DFT results

beta-zinc molybdenum oxide
functional: an independent-particle absorption spectrum (r2SCAN, shifted to HSE06's gap)
birefringence at 589 nm: 0.229
refractive index at 589 nm: 2.48
calculated height of the onset of absorption above the band gap: 0.08 eV

KTl(SeH)2 (space group I4/m)
functional: DFT-r2SCAN
electron effective mass: 0.28 m_e

La2GeI2 (space group R-3m), start: r²SCAN
functional: GW (G₀W₀@r2SCAN)
calculated band gap: 0.73 eV

gallium(III) fluoride (space group Fd3̄m, no. 227)
functional: DFT-r2SCAN
volume: 15.9 Å³/atom
measured: GaF3 (R-3c): volume = 11.77 Å³/atom (293 K, diffraction)

Ce₂SbON (space group I4̄m2, no. 119)
functional: DFT-r2SCAN
density: 7.14 g/cm³
energy above competing phases: -14 meV/atom
cohesive energy: 5.85 eV/atom

Ca₃B₂C₄N₄ (space group C2/m, no. 12)
functional: r2SCAN+rVV10
lowest optical vibration: 80 cm⁻¹
highest vibration at Γ, with the longitudinal shift: 2029 cm⁻¹
total width of the hyperbolic ranges: 364 cm⁻¹
lowest polar vibration: 127 cm⁻¹

PbPa₂ZrO₈ (space group I4̄, no. 82)
functional: DFT-r2SCAN
magnetic moment: 0.00 μB/atom

RaPt2O4 (space group I41/a)
functional: DFT-r2SCAN
largest atomic moment: 0.19 μB
magnetisation: 0.00 T
size of the spin polarisation at Fermi level: 0.0 %
lead of parallel spins over the best other order: -5 meV per magnetic atom

La2Te2S (space group Cmc21)
functional: DFT-r2SCAN
electronic permittivity by r2SCAN: 7.85

InZrS₂ (space group R3m, no. 160), compare: mixture
functional: RPBE
band gap in RPBE: 0.00 eV

BaAgSn (space group P6₃/mmc, no. 194)
functional: r2SCAN+rVV10
volume: 32.3 Å³/atom

GaPSeS₃ (space group P1, no. 1)
functional: r2SCAN+rVV10
density-of-states mass of the electrons: 0.91 mₑ
electron mass in the lightest direction: 0.57 mₑ
electron mass in the heaviest direction: 1.37 mₑ
electrons' distance to the next band at their edge: 0.87 eV
density-of-states mass of the holes: 0.84 mₑ
hole mass in the lightest direction: 0.58 mₑ

Na₂MgGeS₄ (space group Pc, no. 7)
functional: r2SCAN+rVV10
volume: 21.7 Å³/atom

PtOsO4 (space group Cmmm)
functional: DFT-PBEsol
resistivity at 300 K of a square wire 8 nm wide: 72.9 μΩ cm

ordered MoSe₁.₅S₀.₅ (space group P3m1, no. 156)
functional: DFT-r2SCAN
least direct gap in r2SCAN, from whose bands the model starts: 1.18 eV

TmRh₄B₄ (space group P4₂/nmc, no. 137)
functional: DFT-r2SCAN
formation energy: -0.65 eV/atom

TlCuCdSe2 (space group I-4m2)
functional: DFT-r2SCAN
density: 7.30 g/cm³
cohesive energy: 2.84 eV/atom

ZnAu₂Br₃Cl (space group Ima2, no. 46)
functional: TASK
calculated excess of the least direct gap over the band gap in TASK: 0.28 eV

LaBeGeH (space group P3m1, no. 156)
functional: DFT-HSE06
volume: 15.8 Å³/atom

SrPd2Bi2 (space group P4/nmm), wavelength: 633, thickness: 10
functional: DFT-PBE
least plasma energy over polarisations: 2.51 eV
reflectance at 633 nm: 44 %
plasmonic quality −ε1/ε2 at 633 nm: 0.35
lightness L*: 68
redness a*: 3
yellowness b*: -4

Br₄Cl₃F (space group Amm2, no. 38)
functional: r2SCAN+rVV10 with independent particles and HSE06's gap, at long wavelengths
long-wave birefringence by independent particles: 1.127
long-wave refractive index by independent particles: 2.21

InIrSe (space group Pmn2₁, no. 31)
functional: DFT-PBE
electronic permittivity: 26.80
lowest optical vibration at Γ: 63 cm⁻¹
highest vibration at Γ, with the longitudinal shift: 249 cm⁻¹
mean Born charge of In: 3.15 e
largest principal refractive index: 5.78

ScBeSi₂ (space group I4/mmm, no. 139)
functional: DFT-PBEsol
density: 3.22 g/cm³
states at Fermi level: 0.25 per eV per atom

diindium pentatelluride(I) (space group Cc, no. 9)
functional: r2SCAN+rVV10, averaged at 300 K
mean hole mass: 0.50 mₑ

YPtSi (space group Pnma, no. 62)
functional: r2SCAN+rVV10
share of sunlight that a flat surface absorbs: 49 %
plasmonic quality −ε1/ε2 at 633 nm: 0.00
reflectance at 633 nm: 45 %
transmittance of daylight through a film 10 nm thick: 35 %
contrast of the reflectance between polarisations at 633 nm: 16 points

CaAg₂ (space group P6₃/mmc, no. 194)
functional: DFT-r2SCAN
volume: 22.0 Å³/atom
measured: CaAg2 (Imma): volume = 23.05 Å³/atom (diffraction)

Ruddlesden-Popper Sr2SnO4 (space group I4/mmm)
functional: a calculation of effective masses (r2SCAN on HSE06's structure, without spin-orbit coupling)
mean hole mass: 1.63 mₑ
density-of-states mass of the electrons: 0.37 mₑ
electron mass in the lightest direction: 0.36 mₑ
electron mass in the heaviest direction: 0.42 mₑ
electrons' distance to the next band at their edge: 1.85 eV
density-of-states mass of the holes: 3.26 mₑ

LiCaScN₂ (space group P3m1, no. 156)
functional: DFT-r2SCAN
electronic permittivity: 5.53

Rb₂Cu₂TiSe₄ (space group P4₂/nnm, no. 134)
functional: r2SCAN+rVV10
volume: 25.1 Å³/atom

Cs2AuScI6 (space group P4/mmm)
functional: r2SCAN+rVV10, averaged at 300 K
mean hole mass: 0.70 mₑ

TiSnO3 (space group P-31m)
functional: r2SCAN+rVV10
electron effective mass: 2.78 m_e

CaYOs₂Si₂ (space group P4mm, no. 99)
functional: DFT-PBE
formation energy: -0.55 eV/atom